At the MACE-MPA-0 (machine-learned potential) level, potassium hexafluoroarsenate (R-3m) shows a cell volume per atom of 16.1 Å³/atom. Experimentally, it has a volume of 14.11 Å³/atom (diffraction). According to r²SCAN, Al4Ag (I4/m) has a cell volume per atom of 16.4 Å³/atom. At the PET-OMAD-S (machine-learned potential) level, SrSn2Si2 (P-3m1) shows a cell volume per atom of 25.6 Å³/atom. At the MEAM (force field) level, Al (Fm-3m) shows a cell volume per atom of 16.5 Å³/atom. Experimentally, Al (Fm-3m) has a volume of 16.41 Å³/atom (diffraction). According to PET-OMAD-S (machine-learned potential), galena (lead sulphide) has a cell volume per atom of 25.7 Å³/atom. Experiment gives it a volume of 26.15 Å³/atom (diffraction). According to MACE-MPA-0 (machine-learned potential), half-Heusler AlLiSi (biaxially strained by +1% in the (110) plane) has a cell volume per atom of 17.5 Å³/atom. As measured, unstrained AlLiSi (F-43m) has a volume of 17.38 Å³/atom (diffraction). According to RPBE, ZnCS3 (R-3c) has a cell volume per atom of 18.9 Å³/atom. According to PET-OMAD-S (machine-learned potential), niobium(IV) carbide (P-6m2) has a cell volume per atom of 11.3 Å³/atom. In experiments on NbC (Fm-3m), the volume is 11.16 Å³/atom (diffraction). According to GGA-PBE, wurtzite MgO (P63mc) has a cell volume per atom of 12.2 Å³/atom. When MgO (Fm-3m) is measured, the volume is 9.34 Å³/atom (diffraction). According to EAM (force field), D022 tantalum trialuminide (I4/mmm) (at 3 GPa) has a cell volume per atom of 16.4 Å³/atom. When TaAl3 (I4/mmm) at ambient pressure is measured, the volume is 15.75 Å³/atom (293 K, diffraction). At the LDA level, Mo6SiGe (Pm-3) shows a cell volume per atom of 14.3 Å³/atom. According to PET-MAD-S 1.6 (machine-learned potential), TiHf2Si3 (P-3m1) has a cell volume per atom of 17.9 Å³/atom. At the GGA-PBEsol level, rock salt lead(II) telluride (biaxially strained by +0.75% in the (001) plane) shows a cell volume per atom of 33.9 Å³/atom. When unstrained PbTe (Fm-3m) is measured, the volume is 29.18 Å³/atom (diffraction). At the r²SCAN level, B3N2P (I-4m2) shows a cell volume per atom of 7.7 Å³/atom. At the GGA-PBEsol level, Mg2SrAs2 (P-3m1) (remark: doubtful) shows a cell volume per atom of 24.6 Å³/atom. According to non-SCC DFTB (tight binding), β-cristobalite silicon dioxide (I-42d) (at 2 GPa) has a cell volume per atom of 13.0 Å³/atom. Measurements on SiO2 (P3121) at ambient pressure find a volume of 12.62 Å³/atom (diffraction).